The (100) surface of YAuO (P4/nmm) (3.8 Å film) was studied in HISS+SOC, where its E_vac − E_CBM equals 3.25 eV.
InCoMn2 (F-43m) was studied in r2SCAN (remark: doubtful), where its lattice parameter a equals 6.208 angstrom. Experiment gives it a = 6.142 Å (polycrystal, powder XRD).